Calculated properties

At the vdW-DF2 level, BiCuO2 (C2/m) shows a calculated energy band gap of 1.15 eV.

According to r2SCAN+D3(BJ), Al2GaInO6 (C2/c) has a calculated energy band gap of 2.55 eV.

According to WC, Bi2Y8Te3S3 (C2/m) has a calculated energy band gap of 0.00 eV.

According to HISS+SOC, a (100)-oriented surface of Pb4Se3Te (Imm2) (d_slab = 6.2 Å) has a calculated energy band gap of 1.25 eV.

At the r²SCAN level, a sheet of ZrSnS4 shows a calculated energy band gap of 0.67 eV.

At the HSEsol level, a (110)-oriented surface of BiSrO2Br (P21/m) (d_slab = 10.8 Å) shows a calculated energy band gap of 4.22 eV.

At the r²SCAN level, CuNa2N (P4/mmm) shows a calculated energy band gap of 0.00 eV.

At the r²SCAN level, a (11-20)-oriented surface of HfPo (P63/mmc) (d_slab = 5.6 Å) shows a calculated energy band gap of 0.00 eV.

At the HISS level, Pt4Al5In (Cm) shows a calculated energy band gap of 0.00 eV.

According to HSE06@PBE, a two-dimensional crystal of gamma-indium(II) selenide (R3m) (1 monolayer) has a calculated energy band gap of 2.30 eV. When InSe (R3m) is measured, the band gap is 1.62 eV (nanostructure, 4 layers, 300 K, Photoluminescence).

At the PBEsol level, Al2RhNb (Cmmm) shows a calculated energy band gap of 0.00 eV.

According to N12-SX, a (10-10) surface slab of AuCaSb (t ≈ 8 Å, outermost Au atoms replaced with Hg) has a calculated energy band gap of 0.00 eV.

According to HSE06, the (110) surface of CoPt5Cu4 (P4/mmm) (7.7 Å film) has a calculated energy band gap of 0.00 eV.

At the HISS level, Gd4RbCs3Se8 (R-3m) shows a calculated energy band gap of 2.74 eV.

According to GW (G0W0 from r2SCAN), low cristobalite (silicon dioxide) has a calculated energy band gap of 8.72 eV. Experiment gives SiO2 (quartz, P3121) a band gap of 9.0 eV (approximate).

According to optPBE-vdW, Ti3Pb2O8 (C2/m) has a calculated energy band gap of 1.89 eV.

According to HSEsol, SnGe3STe2Se (P1) has a calculated energy band gap of 0.28 eV.

At the r²SCAN level, a (10-11)-oriented surface of Ir3Ru (P63/mmc) (d_slab = 9.6 Å) shows a calculated energy band gap of 0.00 eV.

According to PBEsol+D3(BJ), a two-dimensional crystal of copper dioxide (R-3m) (1 monolayer) has a calculated energy band gap of 0.00 eV.

According to HSE12, a two-dimensional crystal of lead diiodide (P3m1) (1 monolayer) has a calculated energy band gap of 3.54 eV. When PbI2 (R-3m) is measured, the band gap is 2.98 eV (film, 1 layer, scanning tunnelling spectroscopy).

According to HSE06, AlMo4Si3Ge4 (Imm2) has a calculated energy band gap of 0.00 eV.

At the HSE06 level, Al4InAsSbP3 (Cm) shows a calculated energy band gap of 1.52 eV.

At the PBEsol level, a (110)-oriented surface of VCo (Pm-3m) (d_slab = 10.1 Å) shows a calculated energy band gap of 0.00 eV.

At the HSE06 level, a (010)-oriented surface of lutetium disilicate (P21/c) (d_slab = 10.6 Å) shows a calculated energy band gap of 5.67 eV. In the lab, bulk Lu2Si2O7 (C2/m) shows an optical gap of 7.15 eV (10 K, exciton peak in synchrotron VUV luminescence excitation).

At the HSE06 level, a (100)-oriented surface of Sc2MgGe2 (P4/mbm) (d_slab = 13.9 Å) shows a calculated energy band gap of 0.00 eV.

According to r²SCAN, a (001) surface slab of Rh5Cr2 (thickness ≈ 10 Å, indexed as {11-23} in the underlying hexagonal cell, Au substituted for the outermost Rh) (remark: doubtful) has a calculated energy band gap of 0.00 eV.

At the mTASK level, Al2Pd5La (I4/mmm) shows a calculated energy band gap of 0.00 eV.

At the RS-DDH level, LaCN2F (P21/m) shows a calculated energy band gap of 4.83 eV.

At the HISS level, a two-dimensional crystal of Ga5In3Se4S4 (Pm) (2-layer) shows a calculated energy band gap of 2.58 eV.

At the PBEsol+DMFT level, a (101)-oriented surface of Ga4Nb2Ti (I4/mmm) (d_slab = 4.2 Å) shows a calculated energy band gap of 0.00 eV.

According to LDA, a (001)-oriented surface of AlGaTi (I41/amd) (d_slab = 12.0 Å) has a calculated energy band gap of 0.00 eV.

According to r²SCAN, the (001) surface of Mg8PdAu2 (Immm) (18.7 Å film) has a calculated energy band gap of 0.00 eV.